DFT results

OFR2 run on chalcopyrite AgAlS₂, at 1 GPa finished: theoretical direct gap E_g,dir = 2.113 eV [measured: AgAlS2 (I-42d) at ambient pressure: band gap 3.13 eV (single crystal, room-temperature gap)]
GFN1-xTB (tight binding) run on Ge₂Si₅C [Pmm2, No. 25] (remark: without LO-TO splitting) finished: highest optical phonon frequency at Γ = 656 cm^-1
PBEsol+D3 run on BaMgS2 [Cmcm] finished: theoretical direct gap E_g,dir = 2.320 eV
PET-OMat-S (machine-learned potential) run on CoNi₃ [I4/mmm, No. 139] finished: V/N = 10.8 A^3/atom
DFT-r2SCAN run on Li₆PO₅Br [F4̄3m, No. 216] finished: lowest zone-center optical phonon frequency (negative if imaginary) = 87.77 cm^-1, mean electronic dielectric constant ε_∞ = 2.732, direction-averaged n(0) = 1.653, optical birefringence (extraordinary minus ordinary) = 0.000
PET-OMAD-S (machine-learned potential) run on Ru₂As₃Bi [Pm, No. 6] finished: V/N = 18.4 A^3/atom
DFT-r2SCAN run on Ba4As2HBr [R-3m] (remark: without LO-TO splitting) finished: highest optical phonon frequency at Γ = 596 cm^-1
SCAN run on Ag2SnS2Te [Imm2] (remark: doubtful: it includes the strain energy of another functional's geometry) finished: formation enthalpy = -0.22 eV/atom
PET-OMAD-S (machine-learned potential) run on ordered Hf₀.₅Zr₁.₅Pd [P4mm, No. 99] (remark: without LO-TO splitting) finished: highest optical phonon frequency at Γ = 212 cm^-1
DFT-HSE06 run on TiSn₂ [Fddd, No. 70] finished: V/N = 20.6 A^3/atom
TM run on Sr2TiRuO6 [I4/m], at 20 GPa finished: net magnetic moment μ = 0.20 μB per atom
DFT (LDA) run on RbAlTe2 [I4/mcm], on the lattice of KAlTe2 finished: theoretical band gap = 1.57 eV
rVV10 run on AuPS₂ [Cm, No. 8] finished: V/N = 22.5 A^3/atom
DFT-HSE06 run on BaCaBiTaO₆ [Cm, No. 8], in the unit cell of BaSrBiTaO₆ finished: lowest zone-center optical phonon frequency (negative if imaginary) = -60.32 cm^-1
DFT-r2SCAN run on ordered In₀.₅Ga₀.₅P₀.₅As₀.₅ [P3m1, No. 156], under biaxial strain of -0.8% in the (101̄0) plane finished: theoretical band gap = 0.45 eV
DFT-r2SCAN run on CaZrSb [P4/nmm, No. 129] finished: e-ph resistivity at room temperature (I ∥ ab) = 17.84 μΩ-cm, phonon-induced electrical resistivity in the c direction at room temperature = 427.2 μΩ-cm, electron-phonon interaction constant lambda = 0.158, electron mean free path (EMFP) at room temperature = 19.02 nm
DFT-PBEsol run on Na₂MgBrClI₂ [Immm, No. 71] (remark: without LO-TO splitting) finished: highest optical phonon frequency at Γ = 351 cm^-1
DFT-HSE06 run on In₅N₂As₃ [Imm2, No. 44] (remark: doubtful: it includes the strain energy of another functional's geometry) finished: formation enthalpy = -0.04 eV/atom
HSE03 run on CoNi5 [P4/mmm] (remark: doubtful: this method may have relaxed the cell to another structure than the given one; without LO-TO splitting) finished: highest optical phonon frequency at Γ = 293 cm^-1
r2SCAN+rVV10 run on PdWP₂ [P6₃/mmc, No. 194] finished: density of states within about 0.2 eV of the Fermi energy = 0.207 states/eV per atom
DFT-HSE06 run on Sr2CN2Cl2 [C2/m] finished: theoretical band gap = 5.47 eV
DFT-HSE06 run on RbClF [I4/mmm, No. 139] finished: V/N = 25.7 A^3/atom
DFT-PBEsol run on Ba3Sb2O8 [R-3m], -1.2% biaxial strain in the (0001) plane finished: V/N = 16.9 A^3/atom
LAK run on Ru₂PtNi [Cmmm, No. 65] finished: density of states within about 0.2 eV of the Fermi energy = 1.440 states/eV per atom, mean magnitude of the group velocity on the Fermi surface = 3.718 10⁵ m/s
HSE12 run on CsK2ScP2O8 [P-3m1] finished: theoretical direct gap E_g,dir = 6.957 eV
PET-OMAD-S (machine-learned potential) run on Ga₅N₄As [I4̄m2, No. 119] finished: formation enthalpy = -0.39 eV/atom
optPBE-vdW run on RuPt₃ [I4/mmm, No. 139], in the unit cell of RuIr₃ finished: density of states within about 0.2 eV of the Fermi energy = 1.313 states/eV per atom, mean magnitude of the group velocity on the Fermi surface = 3.668 10⁵ m/s
DFT-HSE06 run on ordered Cd₀.₂Zn₀.₈Se [I4̄m2, No. 119] finished: theoretical band gap = 2.07 eV [measured: Cd0.2Zn0.8Se (alloy, zincblende, F-43m): band gap 2.37 eV (film, 300 K, spectroscopic ellipsometry)]
DFT-r2SCAN run on ordered InP₀.₅As₀.₂₅Sb₀.₂₅ [P3m1, No. 156] finished: ρ_calc = 5.195 g/cm³, mean nearest-neighbour distance = 2.610 angstrom, lattice parameter a = 4.314 angstrom, c-axis lattice parameter = 14.23 angstrom, In-site bond length averaged over the 4 nearest neighbours = 2.654 angstrom
DFT-PBEsol run on MgNi [R3̄m, No. 166] finished: density of states within about 0.2 eV of the Fermi energy = 0.753 states/eV per atom, directionally averaged bare plasma frequency = 4.695 eV, Drude ħω_p (ab-plane component) = 4.559 eV, c-axis Drude plasma frequency = 4.958 eV, ρ × λ (directional average) = 8.999 10⁻¹⁶ Ω m², resistivity–mean free path product in the basal plane = 9.265 10⁻¹⁶ Ω m²
DFT-HSE06 run on AgPt₂Zn₂Ga₂ [R3̄m, No. 166] (remark: doubtful: it includes the strain energy of another functional's geometry) finished: formation enthalpy = -0.52 eV/atom
DFT-PBEsol run on AlNbO₄ [P2₁/c, No. 14], in the unit cell of ScNbO₄ finished: theoretical band gap = 1.80 eV